DFT results

According to RPBE, the (0001) facet of Ti2SiN (P63/mmc) (slab: large) has a DFT-RPBE adsorption energy E_ads of S of -3.40 eV.
At the r²SCAN, against HSE06's band edges level, Pb on Bi's site in Bi2(SeO3)2(SeO4) (C2/c) shows an ionisation energy of the defect's deepest level with respect to the closer band edge of 1.22 eV and an acceptor ionization energy of 1.22 eV.
According to r²SCAN+rVV10, Tl2Ba2Ca3Cu4O12 (I4/mmm) has a calculated band gap Eg of 0.00 eV.
According to r²SCAN, Mg3MnTe4 (P-4m2) has a bulk modulus B of 38 GPa.
According to r²SCAN+rVV10, AgSeO3 (C2/m) has an area-normalized exfoliation energy of 20.62 meV Å⁻².
At the r²SCANh level, BaCu4S4 (P-3m1) shows a calculated smallest direct band-gap energy Eg,dir of 0.08 eV, a calculated SOC-corrected band gap of 0.06 eV, a mass density of 5.25 g/cm3 and an energy relative to competing phases of 142 meV/atom.
At the r²SCAN+rVV10 level, La2BiTe (I41/amd) shows a net spin moment of 0.00 μ_B/atom.
At the r²SCAN, with faces that a learned potential relaxed and DFT didn't level, Ba2CuO4 (I4/mmm) shows a nanoparticle formation energy ΔEf at a size of 5 nm, using slab models relaxed only with a machine-learned interatomic potential of -1.846 eV/atom.
According to r²SCAN+rVV10, the (114) facet of HfRhCu2 (I4/mmm) has a workfunction of 4.32 eV.
According to r²SCAN, the (110) facet of Cu5Au4 (I4/mmm) has a non-dissociative H2O adsorption energy with the r2SCAN functional of -0.38 eV.
According to r²SCAN, an isolated O solute atom in V12Al3C8 (P63/mcm) has a ΔH_sol(O on C site) of -3.54 eV, a heat of solution of oxygen on the carbon sublattice at the solubility limit of 1.52 eV and a change in supercell volume on replacing one carbon atom with oxygen of -0.1 Å^3.
According to r²SCAN+rVV10, Ba2PtCu (Amm2) has an atomic volume of 29.9 Å^3/atom.
According to r²SCAN, the (10-11) facet of Ba3V2O8 (R-3m) has a surface energy of 0.66 J/m².
According to HSE, LiSr3TaO6 (R-3c) has a formation energy from the elements of -2.90 eV/atom.
According to r²SCAN, ScZr2Co (Pnma) has a bulk modulus B of 96 GPa.
At the r²SCAN+D4 level, IrTe2 (P-3m1) shows an area-normalized exfoliation energy of 45.3 meV Å⁻² and an exfoliation energy without dispersion correction of 26.88 meV Å⁻².
According to r²SCAN, USbSe4 (C2/m) has a bulk modulus B of 19 GPa.
According to RPBE, the (101) surface of FeAl (P4/mmm) (slab: large) has a DFT-RPBE adsorption energy E_ads of H of -0.417 eV.
At the r²SCAN+rVV10 level, the (103) facet of AgCuZnSiTe4 (I-4) shows a surface energy of 0.54 J/m².
At the r²SCAN level, the (110) facet of CaRh3 (C2/m) shows a workfunction of 3.05 eV.
At the r²SCAN level, Sc5HfO2N4 (C2/m) shows a mass density of 6.04 g/cm3, an E_coh per atom of 6.84 eV/atom and a total DOS at the Fermi energy of 0.215 per eV per atom.
At the r²SCAN+rVV10 level, NaScGe2O6 (C2/c) shows an atomic volume of 12.3 Å^3/atom. As measured, it has a volume of 12.38 Å³/atom (293 K, diffraction).
According to r²SCAN, kesterite Cu2ZnSiS4 (I-4) has a net spin moment of 0.00 μ_B/atom.
At the r²SCAN+rVV10 level, ScAg2 (I4/mmm) shows a modulus of rigidity of 42 GPa and a Young's modulus of elasticity of 111 GPa.
According to RPA, on RPBE's structures, the (0001) facet of Ca2Pd3Au (R-3m) has an adsorption energy ΔE_ads of H at the random-phase approximation (RPA) level of -0.62 eV, a RPA adsorption energy of CO of -1.61 eV and an E_ads(H) − E_ads(CO) (RPA) of 1.00 eV.
According to r²SCAN+rVV10, SrAg2SiS4 (I-42m) has a mass density of 4.43 g/cm3, an energy relative to competing phases of -12 meV/atom and an E_coh per atom of 4.20 eV/atom. Experimentally, SrAg2SiS4 (I-42m) has a density of 4.379 g/cm³ (tetragonal, X-ray density).
At the r²SCAN level, TiMoC2 (R-3m) shows a net spin moment of 0.00 μ_B/atom.
At the r²SCAN level, the (001) facet of CaYAlO4 (Cmcm) shows a surface energy of 1.43 J/m².
According to r²SCAN+rVV10, CsNa6Au2 (P4/mmm) has a formation energy from the elements of -0.12 eV/atom.
According to r²SCAN, CrGa2 (P4/mmm) has a mass density of 6.18 g/cm3, an energy relative to competing phases of 37 meV/atom, an E_coh per atom of 3.13 eV/atom and a total DOS at the Fermi energy of 0.50 per eV per atom.
According to r²SCAN, ordered W0.5Mo0.5 (Fd-3m) has a mass density of 14.73 g/cm3, an energy relative to competing phases of 6 meV/atom, an E_coh per atom of 6.80 eV/atom and a total DOS at the Fermi energy of 0.50 per eV per atom.
At the r²SCAN+rVV10 level, ordered HgTe0.75S0.25 (I-42m) shows a formation energy from the elements of -0.16 eV/atom.